Calculations on 1T-NbSe2 (space group P-3m1) (+0.75% uniaxial strain along [1-100]) with GFN1-xTB (tight binding) yield an average volume per atom of 17.3 A^3/atom. Experiment gives unstrained NbSe2 (P-6m2) a volume of 22.24 Å³/atom (diffraction).
Calculations on SnMnNa2Br6 (space group R3) with rSCAN (remark: doubtful: it includes the strain energy of another functional's geometry) yield a ΔH_f of -1.41 eV/atom.
With PBEsol+D3(BJ), we obtain for Mg2CaAsP (space group P3m1) (1 + 1 superlattice) (remark: doubtful: it includes the strain energy of another functional's geometry) a ΔH_f of -0.96 eV/atom.
With DFT-r2SCAN, we obtain for IrNaCs2Cl6 (space group Fm-3m) (+1.6% uniaxial strain along [110], other dimensions held) (remark: without LO-TO splitting) an ω_max(Γ) of 323 1/cm.